Computed values

## AlInO<sub>3</sub> in #167, (0001) biaxial strain, ε = -1%
MACE-MPA-0 (machine-learned potential) results
energy relative to the unstrained cell: 3.094 meV/atom
mean in-plane stress, positive in tension: -4.908 GPa

## GeN<sub>2</sub>OSi in #8, -1.5% biaxial strain parallel to (001), zero out-of-plane strain
PET-OMat-S (machine-learned potential) results
remark: without LO-TO splitting
highest zone-center phonon: 964 cm⁻¹

## AlSb, uniaxially strained by +3% along [001]
DFT-PBEsol results
remark: doubtful
mean electronic relative permittivity: 12.18
experimental value: unstrained AlSb (zincblende, F-43m): electronic permittivity = 9.88 (300 K)

## GaNaS<sub>2</sub> in #187, lattice fixed to that of InGaS<sub>2</sub>
PBE+rVV10L results
theoretical band gap: 0.00 eV

## Pt2S2SeTe in Cm, -2% uniaxial strain along [010]
DFT-PBE results
density of states within about 0.4 eV of the Fermi level: 0.251 states/eV per atom

## O<sub>2</sub>Ru in #141
DFT-PBEsol results
density of states at the Fermi level: 0.704 states/eV per atom
energy relative to the rutile structure: 211.6 meV/atom

## AsHLi<sub>4</sub> in #88
PW91 results
electron effective mass: 0.32 electron masses

## Ge4SiC3 in P3m1
DFT-r2SCAN results
remark: doubtful: it includes the strain energy of another functional's geometry
formation energy: 0.78 eV per atom

## AlO<sub>3</sub>Sc in #161
DFT (LDA) results
volume: 9.5 Å³ per atom
experimental value: AlO3Sc (Pnma): volume = 9.30 Å³/atom (diffraction)

## Cu<sub>2</sub>NiPt in #25
DFT-PBE results
formation energy: -0.06 eV per atom

## SrGaSb in R3
DFT-HSE06 results
theoretical band gap: 0.00 eV

## Ti2Ru4RhAl3 in P4mm, -2.25% biaxial strain in the (110) plane, other dimensions held
SCAN results
theoretical band gap: 0.00 eV